Simulation summary

At the r2SCAN level, AgAlCu3Ti [Amm2, orthorhombic] shows a cell volume per atom of 13.7 Å^3/atom.
At the PBEsol level, Fe2Ni3Pt2 [C2/m, monoclinic] shows a cell volume per atom of 12.3 Å^3/atom.
According to PET-MAD-S 1.6 (machine-learned potential), TaRuCu2 [I4/mmm] has a cell volume per atom of 13.6 Å^3/atom.
According to AM05, CdCs2HSb [P2_1/m, monoclinic] has a cell volume per atom of 38.4 Å^3/atom.
According to r2SCAN+D3(BJ), Hf3ZrN [Pm-3m] has a cell volume per atom of 18.1 Å^3/atom.
At the SevenNet-l3i5 (machine-learned potential) level, FeGeHf [P4/nmm, tetragonal] (remark: doubtful: it relaxed to a cell whose proportions differ from the given one's by over 8%) shows a cell volume per atom of 16.0 Å^3/atom.
At the r2SCAN level, HfIn6Ti5 [Immm, orthorhombic] shows a cell volume per atom of 19.4 Å^3/atom.
At the PBEsol level, CsPrCdSe3 [Cmcm] shows a cell volume per atom of 31.9 Å^3/atom. Measurements on it find a volume of 32.43 Å³/atom (153 K, diffraction).
According to PET-MAD-S 1.6 (machine-learned potential), Al2Pt3Sc [P6_3/mmc, hexagonal] has a cell volume per atom of 16.0 Å^3/atom.
At the r2SCAN level, AgGaO4Zn2 [Fmm2, orthorhombic] shows a cell volume per atom of 12.7 Å^3/atom.
According to SevenNet-l3i5 (machine-learned potential), CoSiTa4 [P4/mcc, tetragonal] has a cell volume per atom of 16.1 Å^3/atom.
According to PBEsol, Mg2NiO4 [Cmmm, orthorhombic] has a cell volume per atom of 10.0 Å^3/atom.
According to rVV10, Nb2NiS4Te2 [C2/m, monoclinic] has a cell volume per atom of 22.0 Å^3/atom.
At the PET-OMAD-S (machine-learned potential) level, Rh2InP [Pmmn] shows a cell volume per atom of 16.0 Å^3/atom.
At the SevenNet-l3i5 (machine-learned potential) level, S3SiSr [Pm-3m, cubic] shows a cell volume per atom of 20.8 Å^3/atom.
According to BEEF-vdW, ordered WS1.5Te0.25Se0.25 [Pm, monoclinic] has a cell volume per atom of 20.8 Å^3/atom.
At the PBEsol level, Al2Cr2V3 [R-3m, rhombohedral] shows a cell volume per atom of 13.0 Å^3/atom.
At the LAK level, Br4Fr3K [Cmmm, orthorhombic] shows a cell volume per atom of 47.3 Å^3/atom.
According to r2SCAN+rVV10, PbSe [C2/m, monoclinic] has a cell volume per atom of 31.8 Å^3/atom. Experimentally, PbSe (Fm-3m) has a volume of 28.45 Å³/atom (120 K, diffraction).
According to r2SCAN+rVV10, rhombohedral Cl3Cr has a cell volume per atom of 21.9 Å^3/atom. In the lab, Cl3Cr (P3212) shows a volume of 22.60 Å³/atom (diffraction).
According to MACE-MPA-0 (machine-learned potential), ordered Ta0.75Nb0.25NO [Cm, monoclinic] has a cell volume per atom of 13.9 Å^3/atom.
According to r2SCAN, BiIn2Se [C2/m, monoclinic] has a cell volume per atom of 28.0 Å^3/atom.
According to r2SCAN+SOC, Hf3ZrMo2Si4 [Amm2] has a cell volume per atom of 16.7 Å^3/atom.
At the PET-OMAD-S (machine-learned potential) level, Cu4Pd5W [P4/mmm, tetragonal] shows a cell volume per atom of 13.4 Å^3/atom.